With HSEsol, we obtain for In2Hg3Se6 in R3, no. 146 a cell volume per atom of 28.6 Å³/atom.

Calculations on MnSrSbF in P4/nmm, no. 129 with r2SCAN+rVV10 yield a cell volume per atom of 21.7 Å³/atom.

With r2SCAN+U+rVV10, we obtain for PdMn3O8 in R-3m, no. 166 a cell volume per atom of 10.7 Å³/atom.

With r2SCAN, we obtain for Cd5OS4 in I-4 a cell volume per atom of 23.2 Å³/atom.

With r2SCAN, we obtain for Au4Pd2La in I4/mmm, no. 139 a cell volume per atom of 19.2 Å³/atom.

With r2SCAN, we obtain for Zn2AuMg in I4/mmm, no. 139 a cell volume per atom of 15.7 Å³/atom.

Calculations on AgCu2AsSe4 in I-42m with r2SCAN+rVV10 yield a cell volume per atom of 22.4 Å³/atom.

With r2SCAN, we obtain for Mg26SiSe27 in Fm-3m, no. 225 a cell volume per atom of 20.5 Å³/atom.

Calculations on Lu5NiPb3 in P-62m with r2SCAN+rVV10 yield a cell volume per atom of 24.5 Å³/atom.

Calculations on c-BN with r2SCAN+rVV10 yield a cell volume per atom of 5.9 Å³/atom. When it is measured, the volume is 5.91 Å³/atom (diffraction).

Calculations on Zr7RhGe8O32 in P1, no. 1 with r2SCAN yield a cell volume per atom of 10.4 Å³/atom.

With r2SCAN+rVV10, we obtain for AgCu2PSe4 in I-42m a cell volume per atom of 21.4 Å³/atom.

Calculations on ZrCuKS3 in Cmcm, no. 63 with HSE06 yield a cell volume per atom of 21.8 Å³/atom.

With r2SCAN+rVV10, we obtain for AlCdSbSe in Pca2_1, no. 29 a cell volume per atom of 28.5 Å³/atom.

With PBEsol, we obtain for CoPSe in Pbca, no. 61 a cell volume per atom of 14.2 Å³/atom.

Calculations on ordered Hf0.25Ti0.75N in Pm-3m, no. 221 with r2SCAN yield a cell volume per atom of 10.1 Å³/atom.

Calculations on PdTe7Se32 in P1, no. 1 with r2SCAN+rVV10 yield a cell volume per atom of 31.3 Å³/atom.

With r2SCAN, we obtain for AgPt5Si in P4/mmm, no. 123 a cell volume per atom of 15.6 Å³/atom.

With HSE06, we obtain for ordered Sc0.5Ga0.5N in Pmc2_1, no. 26 a cell volume per atom of 12.8 Å³/atom.

With r2SCAN, we obtain for AlBaBO4 in Cm, no. 8 a cell volume per atom of 13.6 Å³/atom.

With r2SCAN+U, we obtain for LiNbO3-type TiNiO3 a cell volume per atom of 10.1 Å³/atom. As measured, TiNiO3 (R-3) has a volume of 10.11 Å³/atom (diffraction).

Calculations on SnPt5P in P4/mmm, no. 123 with r2SCAN yield a cell volume per atom of 15.9 Å³/atom.

With r2SCAN, we obtain for ZnMnSb in P2_1/m, no. 11 a cell volume per atom of 18.9 Å³/atom.

Calculations on HfLa4N5 in I4, no. 79 with r2SCAN yield a cell volume per atom of 17.1 Å³/atom.